Calculated properties

Crystal & Symmetry & System & Functional & Calculated smallest direct gap [eV] & expt. \\
\hline
3R-gallium selenide & - & - & HSE06@PBE & 1.372 & band gap 2.0 eV \\
Ga2PAs & P3m1 & (11-20) surface, 5.9 Å film & HSE06@PBE & 2.097 & GaP0.5As0.5 (alloy, F-43m): smallest direct gap 2.04 eV (polycrystal, 1e+17 carriers per cm³, 300 K, electroreflectance) \\
calcium cyanamide & R$\bar{3}$m & (11$\bar{2}$0) surface plane, 7.4 Å film & PBE0@PBE & 4.961 & - \\
NaO3Br & P213 & (001) surface, 13.3 Å film & PBE & 4.430 & - \\
ordered SnSe$_{1.25}$S$_{0.75}$ & Cm & nanosheet, 2 layers & PBE+D3 & 0.925 & - \\
2H-SnS2 & P-3m1 & sheet, 1 layer & HSE06@PBE & 2.718 & bulk SnS2 (CdI2 type, P-3m1): smallest direct gap 2.88 eV (single crystal, forbidden direct transitions, optical absorption) \\
silica & Cc & - & HSE06@PBE & 7.355 & SiO2 (P42/mnm): optical gap 8.75 eV (single crystal, 290 K, optical absorption threshold) \\
ScCu2GaO4 & P-3m1 & (11-20) surface, 4.6 Å film & HSE06 & 2.236 & - \\
Tl$_{3}$Br$_{2}$I & P$\bar{6}$m2 & - & HSE03 & 2.151 & - \\
boron nitride & P$\bar{6}$m2 & nanosheet, 3 layers & HSE06@PBE & 5.986 & BN (hexagonal (layered), P63/mmc): smallest direct gap 6.42 eV (film, 300 K, photocurrent excitation spectroscopy) \\
anatase hafnia & I4$_{1}$/amd & (001) surface plane, 7.8 Å film & r2SCAN & 4.413 & bulk HfO2 (phase not stated): smallest direct gap 5.9 eV \\
beta-GaAlO$_{3}$ & C2/m & (100) surface plane, 6.0 Å film & LDA & 2.994 & GaAlO3 (alloy, R-3c): band gap 6.45 eV (film, XPS energy-loss onset) \\